WGe2 (I4/mmm) by r²SCAN → lattice parameter along the a axis 3.324 Å, unit-cell parameter c 8.181 Å, volumetric mass density 12.09 g cm⁻³, average distance from each atom to its closest neighbor 2.671 Å [lab value: a = 3.32, c = 8.192 Å (powder, diffraction), density 12.1 g/cm³ (MoSi2 type, X-ray density, Ge-rich limit of homogeneity range, X-ray powder diffraction)]
SiO2 (P21/c), -0.75% biaxial strain in the (100) plane by r²SCAN → lattice parameter along the a axis 8.479 Å, unit-cell parameter b 4.962 Å, unit-cell parameter c 9.953 Å, volumetric mass density 2.330 g cm⁻³, average distance from each atom to its closest neighbor 1.612 Å, shortest O nearest-neighbour distance 1.611 Å [lab value: unstrained SiO2 (amorphous, fused quartz glass): density 2.2 g/cm³ (293 K)]
rhodium zinc germanide (Rh4ZnGe2) (P4/mmm) by r²SCAN → lattice parameter along the a axis 4.143 Å, unit-cell parameter c 5.831 Å, volumetric mass density 10.32 g cm⁻³, average distance from each atom to its closest neighbor 2.526 Å
C4 Cs2 K1 Pt2 Rb1 (Cm), (010) in-plane biaxial strain of -2% by HSE06 → lattice parameter along the a axis 13.89 Å, unit-cell parameter b 5.623 Å, unit-cell parameter c 9.397 Å, volumetric mass density 5.090 g cm⁻³, average distance from each atom to its closest neighbor 2.163 Å, shortest Rb nearest-neighbour distance 3.258 Å
dimanganese boride (Mn2B) (I4/mcm) by r²SCAN → lattice parameter along the a axis 5.021 Å, unit-cell parameter c 4.070 Å, volumetric mass density 7.811 g cm⁻³, average distance from each atom to its closest neighbor 2.110 Å, average distance between Mn and its 15 nearest neighbours 2.446 Å [lab value: a = 5.15, c = 4.21 Å (CuAl2 type (C16)), density 7.19 g/cm³ (CuAl2 type, X-ray density, X-ray diffraction)]
B2 Ir2 La1 N1 (I4/mmm) by r²SCAN → lattice parameter along the a axis 3.893 Å, unit-cell parameter c 10.13 Å, volumetric mass density 12.09 g cm⁻³, average distance from each atom to its closest neighbor 1.936 Å, shortest N nearest-neighbour distance 1.478 Å, longest N–neighbour distance in the first coordination sphere 1.478 Å
ordered ZnS0.5Se0.5 (I-42d), (110) in-plane biaxial strain of +0.5% by HSE06 → lattice parameter along the a axis 5.567 Å, unit-cell parameter c 11.17 Å, volumetric mass density 4.639 g cm⁻³, average distance from each atom to its closest neighbor 2.387 Å, shortest Zn nearest-neighbour distance 2.361 Å, longest Zn–neighbour distance in the first coordination sphere 2.469 Å
half-Heusler LuNiSb, pressure: 4 GPa by r²SCAN → lattice parameter along the a axis 6.152 Å, volumetric mass density 10.14 g cm⁻³, average distance from each atom to its closest neighbor 2.664 Å, shortest Lu nearest-neighbour distance 2.664 Å, longest Lu–neighbour distance in the first coordination sphere 2.664 Å, volume strain εV -3.445 % [lab value: LuNiSb (F-43m) at ambient pressure: a = 6.219 Å (diffraction)]
ZrRh intermetallic (Cmcm) by r²SCAN → lattice parameter along the a axis 3.218 Å, unit-cell parameter b 10.05 Å, unit-cell parameter c 4.454 Å, volumetric mass density 8.951 g cm⁻³, average distance from each atom to its closest neighbor 2.674 Å
Pb2SeTe (P4/nmm), +0.8% biaxial strain in the (001) plane by HSE06 → lattice parameter along the a axis 4.532 Å, unit-cell parameter c 12.68 Å, volumetric mass density 7.918 g cm⁻³, average distance from each atom to its closest neighbor 3.099 Å, shortest Te nearest-neighbour distance 3.206 Å, longest Te–neighbour distance in the first coordination sphere 3.304 Å
lithium indium iodide (Li2InI3) (P-4m2), pressure: 4 GPa by r²SCAN → lattice parameter along the a axis 4.112 Å, unit-cell parameter c 10.41 Å, volumetric mass density 4.807 g cm⁻³, average distance from each atom to its closest neighbor 2.765 Å, average In-site bond length (8 nearest neighbors) 3.504 Å
cesium lithium chloride (CsLi2Cl3) (Immm) by HSE06 → lattice parameter along the a axis 4.520 Å, unit-cell parameter b 5.264 Å, unit-cell parameter c 12.45 Å, volumetric mass density 2.838 g cm⁻³, average distance from each atom to its closest neighbor 2.592 Å, average distance between Cs and its 8 nearest neighbours 3.557 Å